formula  symmetry  system  theory  remark  result  experiment
Hf2Ti2C  P-3m1  -  LAK  -  formation energy -0.37 eV/atom  -
Ga2AlPAs2  P3m1  -  DFT (PBEsol)  -  bulk modulus 76 GPa  -
Lu4Si3GeO14  Pm  -  r2SCAN meta-GGA  -  static dielectric constant 9.7  -
Ta2NbSi  Ama2  (010) biaxial strain, ε = +0.5%  r2SCAN meta-GGA  -  lattice constant a 5.169 Å; lattice constant b 7.145 Å; lattice constant c 7.216 Å; density 12.03 g/cm³; mean distance to the nearest neighbour 2.605 Å; shortest distance from Nb to its first shell of neighbours 2.499 Å  -
Ti2As  I4/mmm  -  rev-vdW-DF2  doubtful: it includes the strain energy of another functional's geometry  formation energy -0.86 eV/atom  -
Cd3SSeTe  Imm2  -  DFT-LDA  -  volume 28.3 Å³/atom  -
Cd4HgTe5  I-4  -  r2SCAN meta-GGA  -  electron effective mass 0.07 m_e  -
CsRbH2S2  Pm  (100) biaxial strain, ε = +1.5%  DFT (PBEsol)  -  lowest optical phonon at the zone centre (negative if imaginary) 24.65 cm⁻¹  -
La2AsTe  P4/mmm  -  sX-LDA  -  density of states within about 0.2 eV of the Fermi level 0.328 states/eV per atom; mean Fermi velocity 8.115 10⁵ m/s  -
SrRhNi  Imma  fixed CaRhNi cell  r2SCAN meta-GGA  -  resistivity at 300 K 17.2 μΩ cm  -
MoO3-II  P2_1/m  ε_[001] = -1.5%, uniaxial  r2SCAN+rVV10  -  lattice constant a 3.913 Å; lattice constant b 3.683 Å; lattice constant c 6.970 Å; density 4.896 g/cm³; mean distance to the nearest neighbour 1.755 Å; shortest distance from O to its first shell of neighbours 1.670 Å  MoO3 (P21/m): a = 3.954, b = 3.687, c = 7.095 Å (on the paper's own axes); unstrained MoO3 (orthorhombic, Pnma): density 4.71 g/cm³
TiZrS4  Cm  -  r2SCAN+D3(BJ)  -  calculated band gap 0.64 eV  -
Sc2PbTiO6  R3  +1.2% biaxial strain in the (0001) plane  DD-r2SCANH  -  calculated band gap 4.16 eV  -
TiCoAl  I4mm  -  DFT (PBEsol)  -  density of states within about 0.2 eV of the Fermi level 0.935 states/eV per atom; mean Fermi velocity 2.283 10⁵ m/s; shear modulus (Hill average) 75.19 GPa; Young's modulus (Hill average) 194.2 GPa; elastic constant C11 259.8 GPa; elastic constant C12 87.12 GPa  -
NiZnGe  Imma  -  DFT-LDA  -  density of states within about 0.2 eV of the Fermi level 0.528 states/eV per atom  -
LaAgPt2Tl2  Cccm  -  HSE06 hybrid DFT  -  calculated band gap 0.00 eV  -
Li2PbGeCl6  R3  -  evGW@r2SCAN  -  calculated band gap 6.30 eV  -
Zn4Se2STe  Cm  -  N12  -  hole mass (harmonic mean over directions) 0.300 m_e; energy of mixing from Zn4S3Te and Zn4Se3Te in the Cm structure 6.222 meV/atom  -
PdAuSn  I4mm  -  DFT (PBEsol)  -  calculated band gap 0.00 eV  -
Al5P4Sb  I-4m2  -  N12  -  calculated band gap 0.70 eV  -
HgCl2  P3m1  -  DFT-LDA  -  lowest optical phonon at the zone centre (negative if imaginary) 18.46 cm⁻¹  -
Mg2Zn3Se5  I4/mmm  -  DFT (PBEsol)  -  volume 19.1 Å³/atom  -
rhombohedral Al4C3  -  +3.6% [0001]/[11-20] shear strain  DFT-LDA  -  energy relative to the unstrained cell 5.054 meV/atom; shear stress 4.067 GPa  -
Ca3GaN  Pm-3m  -  DFT-LDA  -  Poisson's ratio (Hill average) 0.213; longitudinal speed of sound in a polycrystal 5.904 km/s; transverse speed of sound in a polycrystal 3.565 km/s; elastic Debye temperature 420.2 K  -
BaAg2GeSSe3  P1  -2% uniaxial strain along [100]  CAM-B3LYP  -  calculated band gap 3.75 eV  -
CuSiS3  Pmma  -  TM  doubtful: it includes the strain energy of another functional's geometry  formation energy -0.39 eV/atom  -
Ag3Tl2BiO6  C2/m  -  BLYP  -  electron effective mass 1.17 m_e  -
BaAu2InSn  I-4m2  -  DFT (PBEsol)  -  elastic constant C33 86.90 GPa; elastic constant C44 30.48 GPa; Drude plasma energy (mean over directions) 4.954 eV; Drude plasma energy (in the basal plane) 5.478 eV; Drude plasma energy (along c) 3.688 eV; resistivity times mean free path, ρλ (mean over directions) 14.93 10⁻¹⁶ Ω m²  -
Nb2Mo  I4/mmm  -  r2SCAN meta-GGA  -  volume 17.1 Å³/atom  -
MgHfPtZn  F-43m  (001) biaxial strain, ε = -1.5%  HSE06 hybrid DFT  without LO-TO splitting  highest zone-center phonon 279 cm-1  -
BiVO4  C2/m  -  DFT (PBEsol)  -  volume 16.0 Å³/atom  BiVO4 (Pbcn): volume 13.44 Å³/atom (diffraction)
Cs3RbPd2Te4  C2  -  DFT (PBEsol)  -  volume 36.4 Å³/atom  -